Simulation summary

We ran HSE06 hybrid DFT on Ga₃Ge (space group #225) and found that its computed band gap Eg is 0.0 eV.

As measured, RhPb2 (I4/mcm) has a volume of 21.64 Å³/atom (diffraction). When RhPb₂ (space group #225) is calculated with r2SCAN meta-GGA, the atomic volume is 24 Å³ per atom.

We ran rVV10 on TaPt₂S₃Se₃ (space group #156) ([11̄00] axis strained uniaxially by -2.4%) and found that its DOS within ~0.2 eV of EF is 0.268 states/eV per atom, its E(ε) − E(0) is 4.346 meV per atom and its σ (uniaxial, tension positive) is -2.754 GPa.

We ran PET-OMAD-S (machine-learned potential) on TaPt (space group Cmcm) (-3% biaxial strain in the (010) plane) and found that its atomic volume is 16 Å³ per atom.

We ran HSE06 hybrid DFT on Ta₅Pt₃ (space group #65) and found that its ΘD (elastic) is 265.4 K.

We ran PET-OMat-S+D3(BJ) (machine-learned potential) on SrAlSnH (space group P3m1) and found that its lowest optical-branch frequency at the BZ center (negative for an imaginary mode) is 115.0 1/cm.

When TiSn (space group #139) is calculated with HISS, the DOS within ~0.2 eV of EF is 0.727 states/eV per atom and the average band velocity magnitude at EF is 4.209 10⁵ m/s.

We ran B3PW91 on TlPSSe₂ (space group #71) (remark: without LO-TO splitting) and found that its ω_max(Γ) is 525 1/cm.